Calculated properties

Task: estimate the SevenNet-l3i5 (machine-learned potential) result for Pb5SnS4Se2 (C2/m).
Answer: enthalpy of formation -0.52 eV/atom

Q: What does HSE06@PBE give for a 2D sheet of SnSiS2Se2 (-1.2% in-plane biaxial strain) (remark: doubtful)?
A: The ionization energy is 5.96 eV.

Task: estimate the DFT-PBEsol result for a 2D sheet of InSe (indium(II) selenide).
Answer: EA 3.71 eV

Q: What does DFT-PBEsol give for a 2D sheet of Bi2InSbS6 (remark: doubtful)?
A: The EA is 5.21 eV.

Q: What does PET-OMat-S (machine-learned potential) give for TiMoCoNi (F-43m) (remark: without LO-TO splitting)?
A: The highest-frequency Γ mode without LO–TO splitting is 234 cm-1.

Task: estimate the r2SCAN+rVV10 result for W3ReS7Te (P3m1) (remark: doubtful: it includes the strain energy of another functional's geometry).
Answer: enthalpy of formation -0.73 eV/atom

Task: estimate the MACE-MPA-0 (machine-learned potential) result for BiSbTe3 (Immm).
Answer: enthalpy of formation -0.08 eV/atom

Q: What does SevenNet-l3i5 (machine-learned potential) give for HfNbN2 (P-6m2) (remark: without LO-TO splitting)?
A: The highest-frequency Γ mode without LO–TO splitting is 716 cm-1.

Task: estimate the optB88-vdW result for GaAl2BN4 (Pm) (remark: doubtful: it includes the strain energy of another functional's geometry).
Answer: enthalpy of formation -1.17 eV/atom

Task: estimate the DFT-PBE result for Ba2CoGa3 (Fmmm).
Answer: lattice parameter along the a axis 8.951 Å, lattice parameter b 10.09 Å and unit-cell edge length c 14.71 Å

Measurements on unstrained KF (cubic, Fm-3m) find a refractive index of 1.35 (at 589 nm). Measurements on unstrained KF (rock-salt, Fm-3m) find an electronic permittivity of 1.8.
Task: estimate the DFT-PBE result for B1 potassium fluoride ((111) in-plane biaxial strain of +2.4%).
Answer: softest optical mode frequency at q = 0 (negative if unstable) 153.4 cm-1, relative permittivity εr (electronic contribution, averaged over directions) 1.940, isotropically averaged refractive index n(λ → ∞) 1.393 and birefringence (ne − no) -0.004

Task: estimate the DFT (LDA) result for Se (elemental selenium) (C2/m) (pressure: 1.5 GPa).
Answer: mean Fermi velocity ⟨vF⟩ 6.242 10⁵ m/s

Q: What does DFT-r2SCAN give for Sn2Si (Imma) (-0.5% [010] uniaxial strain)?
A: The lattice parameter along the a axis is 4.335 Å, the lattice parameter b is 4.358 Å, the unit-cell edge length c is 18.76 Å, the D_calc is 4.974 g/cm3, the average nearest-neighbor distance is 2.631 Å and the shortest Sn nearest-neighbour distance is 2.628 Å.

Q: What does SCC-DFTB+LJ (tight binding) give for a 2D sheet of C (carbon) (-0.8% in-plane biaxial strain)?
A: The total energy per atom referenced to zero strain is 5.975 meV per atom and the average in-plane stress σ2D (+ tensile, − compressive) is -4.588 N/m.

Task: estimate the DFT-PBEsol result for HgZnSeTe (R3m) (keeping the CdZnSeTe lattice).
Answer: average nearest-neighbor distance 2.533 Å and mean distance d_avg of the 4 nearest atoms from the Hg site 2.689 Å

Task: estimate the DFT-PBE result for Sc3Ta3Al2N2 (Amm2) (remark: doubtful: it includes the strain energy of another functional's geometry).
Answer: enthalpy of formation -0.77 eV/atom

Q: What does DFT-PBE give for SrCu2B2O6 (I4/mcm) ((100) in-plane biaxial strain of +2%) (remark: not the ground state; doubtful: the gap is so narrow that the bands may be crossed or inverted)?
A: The calculated band gap Eg is 0.06 eV.

Task: estimate the DFT-PBE result for TiMoCoAl (Pmmm) (-1.5% biaxial strain in the (010) plane) (remark: without LO-TO splitting).
Answer: highest-frequency Γ mode without LO–TO splitting 415 cm-1

Q: What does DFT-PBEsol give for Pt2NI (P-4m2)?
A: The softest optical mode frequency at q = 0 (negative if unstable) is 73.83 cm-1.

Q: What does HSE06@PBE give for NaTaSO2 (P4/mmm) ((110) in-plane biaxial strain of -2%)?
A: The calculated Eg (direct) is 2.547 eV.

Task: estimate the DFT-PBE result for Sc7InN8 (C2/m).
Answer: shortest In nearest-neighbour distance 2.326 Å and maximum first-shell bond length around indium 2.338 Å

Task: estimate the HSE06@PBE result for ZrBr4 (zirconium(IV) bromide) (P2/c) ((001) in-plane biaxial strain of +3%).
Answer: calculated band gap Eg 4.25 eV

Q: What does PET-OMat-S (machine-learned potential) give for GaAlPSb (P3m1)?
A: The softest optical mode frequency at q = 0 (negative if unstable) is 35.76 cm-1.

Task: estimate the WC result for TaVMoC2 (R3m).
Answer: calculated band gap Eg 0.00 eV

Q: What does PET-OMAD-S (machine-learned potential) give for Au4In7Sb (Amm2) (pressure: 3 GPa)?
A: The volume is 22.6 A^3/atom.

Task: estimate the DFT-PBE result for Fe3NiSb12 (R-3).
Answer: largest local spin magnetic moment μ_spin 0.690 Bohr magnetons

Q: What does DFT-r2SCAN give for a 2D sheet of ZrSnTe4?
A: The density of electronic states g(E) within roughly 0.2 eV on either side of the Fermi level is 0.261 states/eV per atom.

Q: What does MEAM (force field) give for Fe7CoNi6 (P4/mmm) (-2.4% [001] uniaxial strain)?
A: The total energy per atom referenced to zero strain is 4.311 meV per atom and the tension-positive uniaxial stress is -4.720 GPa.

Task: estimate the optB86b-vdW result for Ru3PtTiSi5 (P4mm) (remark: doubtful).
Answer: density of electronic states g(E) within roughly 0.2 eV on either side of the Fermi level 0.301 states/eV per atom

When HfB2 (P6/mmm) is measured, the Poisson's ratio is 0.12 (polycrystal) and the Debye temperature is 499 K (calorimetric, low temperature, acoustic modes only convention, low-temperature heat capacity).
Task: estimate the DFT-r2SCAN result for hexagonal hafnium diboride.
Answer: C33 474.5 GPa, C44 275.2 GPa, VRH Poisson's ratio 0.129, longitudinal sound speed in the polycrystalline material 7.342 km s⁻¹, aggregate shear-wave velocity VS 4.791 km s⁻¹ and Debye temperature ΘD from the average sound velocity 729.2 K

Q: What does MACE-MPA-0 (machine-learned potential) give for Ba2ZrTaO6 (P4/mmm)?
A: The volume is 14.8 A^3/atom.

Q: What does DFT-PBE give for RuNiAl2 (P4/mmm)?
A: The C13 is 115.0 GPa, the C33 is 314.3 GPa and the C44 is 106.5 GPa.